{"compound": "monoclinic BiSc3S6", "space_group": "#11", "method": "r2SCAN+D4", "incompressibility [GPa]": 78}
{"compound": "orthorhombic Tl2P2S6", "space_group": "#71", "method": "r2SCAN", "volume per atom [A^3/atom]": 25.6, "experiment": "volume 24.65 Å³/atom (diffraction)"}